Calculated properties

1. Cd2HgZnS4 in Pm: HSE06@PBE calculated smallest direct gap 1.718 eV
2. Ca3Al3Sn2VO14 in P321: BLYP calculated smallest direct gap 1.780 eV
3. YAgMo2O8 in P-3m1: mBEEF calculated smallest direct gap 3.787 eV
4. LaAgSbF in P4/nmm, uniaxial [001] strain of -3%, laterally clamped: HSE06 hybrid DFT (remark: doubtful: the gap is so narrow that the bands may be crossed or inverted) calculated smallest direct gap 0.199 eV
5. InGaMgO4 in R3m, (0001) plane strained biaxially by +0.8%: PBEsol0 calculated smallest direct gap 4.401 eV
6. XeBr2 in I4/mmm: r2SCANh calculated smallest direct gap 3.280 eV
7. AgAlS2 in P3m1, +0.5% uniaxial strain along [11-20]: HSE06 hybrid DFT calculated smallest direct gap 2.960 eV, energy relative to the unstrained structure 0.147 meV atom⁻¹, tension-positive uniaxial stress 0.524 GPa; vs experiment: unstrained AgAlS2 (chalcopyrite, I-42d): band gap 3.13 eV
8. Ba2SnO2Te2 in P2_1/m: HSE06 hybrid DFT calculated smallest direct gap 2.143 eV, median optical transition energy E_med 6.072 eV
9. CsGeTaS5 in P-1, (001) plane strained biaxially by +2.4%: DFT (PBEsol) calculated smallest direct gap 1.028 eV
10. PdSe2 in P2_1/c, (010) plane strained biaxially by -1%: optPBE-vdW calculated smallest direct gap 0.574 eV
11. C10H6Cl2N2O4 in P-1: HSE06+D3(BJ) calculated smallest direct gap 2.440 eV
12. ZnSnGePAs in P1, (001) plane strained biaxially by +1%: HSE03+SOC calculated smallest direct gap 0.495 eV
13. C16H22Br6F2As2Sn in P-1: rVV10 calculated smallest direct gap 1.568 eV
14. Cd2Mg3S3Se2 in Imm2, +0.8% biaxial strain in the (010) plane: HSE06 hybrid DFT calculated smallest direct gap 2.845 eV
15. Al5GaP5As in Pmm2: r2SCAN+D3(BJ)+SOC calculated smallest direct gap 1.789 eV
16. LaGaO3 in Imma: HSE12 calculated smallest direct gap 5.880 eV; vs experiment: LaGaO3 (Pnma): band gap 4.4 eV
17. Tl2SnBr6 in Fm-3m, on the lattice of Tl2SnCl6: r2SCAN meta-GGA calculated smallest direct gap 1.266 eV
18. InAl2BSb4 in P-4m2: HSE06 hybrid DFT calculated smallest direct gap 0.447 eV
19. C6H2B2Cl2O4 in P-1, at 2 GPa: evGW@r2SCAN calculated smallest direct gap 6.295 eV
20. Cs2CuIrCl6 in Fm-3m: HSE06 hybrid DFT calculated smallest direct gap 2.050 eV, harmonic average of the effective mass of holes over crystal directions 2.428 m_e
21. Al2TeS4 in C2/m: HSE06+D3 calculated smallest direct gap 2.655 eV, harmonic average of the effective mass of holes over crystal directions 0.961 m_e
22. C8H20Cu2I2N4S4 in P-1, (010) plane strained biaxially by +0.75%: SOGGA calculated smallest direct gap 2.039 eV
23. CS2 in P4_2/mnm: HISS calculated smallest direct gap 4.430 eV
24. PbHgZnSe3 in P3m1: HSE06 hybrid DFT calculated smallest direct gap 1.553 eV
25. MgC2 in P4_2/mnm, (100) plane strained biaxially by +3%: DFT (PBEsol) calculated smallest direct gap 2.757 eV
26. C4H8N2O4 in C2/m, at 4 GPa: HSE06+D3 calculated smallest direct gap 4.535 eV
27. AgNaIn2Se4 in I-42m: MN15 calculated smallest direct gap 2.428 eV
28. CO2 in R-3c, at 1 GPa: RS-DDH calculated smallest direct gap 11.65 eV
29. Ge2H2Cl4 in P2_1/c: r2SCAN+D3(BJ) calculated smallest direct gap 4.577 eV
30. Al4NP2As in Pmm2: DFT (PBEsol) calculated smallest direct gap 0.782 eV
31. MgIn2Se2Te2 in C2, (001) plane strained biaxially by -2.4%: DD-r2SCANH calculated smallest direct gap 2.191 eV
32. Si2H7NS in Cc: evGW0@r2SCAN calculated smallest direct gap 5.186 eV